First-principles data

BiSbSeTe2 (R3m) by PBE+D3(BJ) => volume per atom 30.4 Å3/atom
TaNbC2 (P-3m1, trigonal) by SevenNet-0 (machine-learned potential) => volume per atom 11.9 Å3/atom
PdCrSb2 (P-3m1, trigonal) by SevenNet-0 (machine-learned potential) => volume per atom 21.0 Å3/atom
InGaO3 (P63/mmc) by PBE => volume per atom 12.0 Å3/atom; vs observed: volume 11.42 Å³/atom (diffraction)
SnC3Si12 (I-4m2, tetragonal) by PET-OMAD-S (machine-learned potential) => volume per atom 16.6 Å3/atom
LuFe2B2C (Fmmm, orthorhombic) by PET-OMat-S (machine-learned potential) => volume per atom 10.8 Å3/atom
Ta2Co (I4/mcm, tetragonal) by EAM (force field) => volume per atom 15.7 Å3/atom; vs observed: volume 15.49 Å³/atom (diffraction)
LuInO3 (R-3, rhombohedral) by RPBE => volume per atom 14.2 Å3/atom
ZrFe6Si6 (P6/mmm, hexagonal) by PBEsol (remark: not the ground state) => volume per atom 12.1 Å3/atom
Li4Mg2SiGeO8 (Pm) by SevenNet-0 (machine-learned potential) => volume per atom 10.9 Å3/atom
Sr2ZrTiO6 (I4/m, tetragonal) by PBE => volume per atom 13.2 Å3/atom
Y4CaCdSe8 (F-43m, cubic) by MACE-MPA-0+D3(BJ) (machine-learned potential) => volume per atom 29.4 Å3/atom